## C54 titanium disilicide (Fddd, orthorhombic), -1% biaxial strain in the (001) plane
PBEsol results
phonon-limited resistivity at 300 K: 10.2 μΩ cm
observed: unstrained TiSi2 (C54, Fddd): resistivity = 18 μΩ cm

## rock-salt HfN (Fm-3m), at 10 GPa
r2SCAN results
phonon-limited resistivity at 300 K: 13.2 μΩ cm
observed: HfN (cubic, Fm-3m) at ambient pressure: resistivity = 33 μΩ cm (298 K)

## AlRu (P6₃/mmc, hexagonal), on the lattice of AlCu
r2SCAN results
phonon-limited resistivity at 300 K: 9.7 μΩ cm
observed: unstrained AlRu (Pm-3m): resistivity = 14.3 μΩ cm (polycrystal, 300 K, van der Pauw)

## AgCuAl (F-43m, cubic)
r2SCAN results
phonon-limited resistivity at 300 K: 6.3 μΩ cm

## K (Fm-3m)
PBEsol results
phonon-limited resistivity at 300 K: 5.2 μΩ cm
observed: K (Im-3m): resistivity = 7.39 μΩ cm (polycrystal, 298 K)

## yttrium hypocarbide (R-3m, rhombohedral), -3% biaxial strain in the (0001) plane, other dimensions held
PBEsol results
phonon-limited resistivity at 300 K: 40.0 μΩ cm
observed: unstrained Y2C (R-3m): resistivity = 446 μΩ cm (293 K)

## A15 Nb3Os (Pm-3n)
PBEsol results
phonon-limited resistivity at 300 K: 25.8 μΩ cm

## MoP (P-6m2), +0.8% uniaxial strain along [0001]
r2SCAN results
phonon-limited resistivity at 300 K: 11.3 μΩ cm

## delta-Al3Ni2 (P-3m1), +1% uniaxial strain along [0001]
PBEsol results
phonon-limited resistivity at 300 K: 5.2 μΩ cm

## L11 PtCu, +1.5% uniaxial strain along [0001]
PBEsol results
phonon-limited resistivity at 300 K: 3.3 μΩ cm

## tantalum metal (Im-3m, cubic), -0.75% biaxial strain in the (001) plane
PBEsol results
phonon-limited resistivity at 300 K: 12.2 μΩ cm
observed: unstrained Ta (Im-3m): resistivity = 12.4 μΩ cm (bulk)

## rocksalt zirconium mononitride, at 16 GPa
PBEsol results
remark: doubtful
phonon-limited resistivity at 300 K: 9.0 μΩ cm
observed: ZrN (fcc, Fm-3m) at ambient pressure: resistivity = 21 μΩ cm